Simulation summary

Crystal	Space group	Case	Theory	Remark	Result	experiment
FeB	Cmcm, #63	Cr_Fe center, 25% Cr substitution	PBEsol	-	DOS within ~0.4 eV of EF 0.734 states/eV per atom; spin polarization around the Fermi energy -13.84 %; total magnetization of the cell 4.579 μ_B; maximum local spin moment 1.458 μ_B	-
TiHfSi4	Amm2, #38	-2.4% biaxial strain in the (010) plane, indexed on the ordered cell	LDA	-	DOS within ~0.4 eV of EF 0.292 states/eV per atom	-
VW2MoS8	Pmm2, #25	-	r2SCAN+D3(BJ)	-	DOS within ~0.4 eV of EF 0.218 states/eV per atom; enthalpy of mixing ΔH_mix from the Pmm2 end members W3VS8 and Mo3VS8 -1.840 meV per atom	-
B2 InPd	-	Ag_In center, 1-in-16 replacement	r2SCAN	-	DOS within ~0.4 eV of EF 0.313 states/eV per atom	-
L10 NiPt	P4/mmm	-	PBEsol	-	DOS within ~0.4 eV of EF 1.454 states/eV per atom; spin polarization around the Fermi energy -35.41 %; maximum local spin moment 0.674 μ_B	Ni0.5Pt0.5 (alloy, Fm-3m): ordered moment 0.28 μB (for Ni, magnetic diffuse neutron scattering)
HfZr4N5	R-3m	-	PBEsol	-	DOS within ~0.4 eV of EF 0.316 states/eV per atom	-
NbRuAl2	I-4m2	Zr substituting for Nb, 20% Zr	r2SCAN	-	DOS within ~0.4 eV of EF 0.435 states/eV per atom	-
WMoRu6	P-6m2	neutral Ru vacancy (site 2 of 2), 24-atom cell	PBEsol	-	DOS within ~0.4 eV of EF 0.978 states/eV per atom	-
delta′-Ti2N	-	neutral V_N center, 30 atoms/cell	LDA	-	DOS within ~0.4 eV of EF 0.617 states/eV per atom	-
TaSi2	P3_112, #151	neutral H_i center, 27 atoms/cell	PW91	-	DOS within ~0.4 eV of EF 0.295 states/eV per atom	-
Sn7CuHf10	P-31m, #162	neutral V_Hf center (14-fold site), 36 atoms/cell	PBE	-	DOS within ~0.4 eV of EF 0.607 states/eV per atom	-
Si2CGe	P-4m2, #115	Ga_Si center, 12.5% Ga substitution	revPBE	-	DOS within ~0.4 eV of EF 0.159 states/eV per atom	-
Ba3Sr3GaBiO2	P-4m2	neutral Sr vacancy (12-fold site), 30-atom cell	PBE	-	DOS within ~0.4 eV of EF 0.363 states/eV per atom	-
NbMo3S8	Pmm2	Bi substituting for Mo (site 1 of 3), 1 in 6	PBE+D3(BJ)	-	DOS within ~0.4 eV of EF 0.390 states/eV per atom	-
hexagonal TaB2	-	-	LAK	-	DOS within ~0.4 eV of EF 0.300 states/eV per atom	-
Mn2Pt2SnSb	R3m	Cr substituting for Mn (site 1 of 2), 12.5% Cr	PBE	-	DOS within ~0.4 eV of EF 0.443 states/eV per atom; spin polarization around the Fermi energy 18.49 %; total magnetization of the cell 29.05 μ_B; maximum local spin moment 3.916 μ_B	-
SnGe9	R3m, #160	-	PBEsol	-	DOS within ~0.4 eV of EF 0.062 states/eV per atom	-
Nb2S3Se	P-6m2	neutral Nb vacancy (site 1 of 3), 36-atom cell	GFN1-xTB (tight binding)	-	DOS within ~0.4 eV of EF 1.005 states/eV per atom	-
Zr4CN3	R-3m	S substituting for N (site 1 of 2), 8.33% S	PBE	-	DOS within ~0.4 eV of EF 0.291 states/eV per atom	-
Ni4HfY	F-43m, #216	-	PBE	-	DOS within ~0.4 eV of EF 0.743 states/eV per atom; enthalpy of mixing ΔH_mix from the Fd-3m end members HfNi2 and YNi2 48.29 meV per atom	-
PdPtTe2Se2	Pm, #6	neutral Te_Pd center, 24 atoms/cell	PBE	-	DOS within ~0.4 eV of EF 0.406 states/eV per atom	-
V2Co3Si4	P-3m1, #164	Pd_Co center (next to 4 Si and 4 V), 16.7% Pd substitution	PBE	-	DOS within ~0.4 eV of EF 0.599 states/eV per atom	-
ω-WB2	-	-	rSCAN	doubtful: the average over energy may be far from the value at the Fermi level itself, and can even change the other way	DOS within ~0.4 eV of EF 0.265 states/eV per atom	-
Ni4YB	P6/mmm, #191	-	PBE	-	DOS within ~0.4 eV of EF 0.561 states/eV per atom	-